Computed values

In the lab, unstrained LaTaO4 (P21/c) shows a highest zone-centre phonon of 832 cm⁻¹ (polycrystal, 97.5% dense, infrared reflectivity fit).
Task: estimate the r2SCAN meta-GGA result for orthorhombic lanthanum tantalate (+2% [010] uniaxial strain) (remark: without LO-TO splitting).
Answer: top zone-centre optical mode 830 cm^-1